First-principles data

| crystal | space group | measured | method | theoretical band-gap energy [eV] |
|---|---|---|---|---|
| GaNiSc | #62 | - | r2SCAN | 0.0 |
| AuBi7Ge8Te20 | #8 | - | HSE06 | 0.4 |
| Tl4Si5O12 | C2/c | - | DD-r²SCANH with spin-orbit coupling | 5.3 |
| Ca3WO6 (tricalcium tungstate) | #14 | band gap = 3.6 eV (powder, diffuse reflectance) | HSE06 | 4.7 |
| LiTa3O8 | C2/c | - | HSE06 | 5.0 |
| CaGeB2O6 | #148 | - | HSE06 | 6.7 |
| SnCe2O2 | #139 | - | r2SCAN | 0.0 |
| U(C2O4)2·2H2O | C2/c | - | HSE06 | 3.2 |
| Ti15Cu8SbO40 | #1 | - | r2SCAN | 0.0 |
| Fe2Cs4O5 | #15 | - | r²SCAN+U | 3.0 |
| Li4Zr3S8 | R-3m | - | r2SCAN | 1.4 |
| Lu3SbO7 | #63 | - | HSE06 | 4.6 |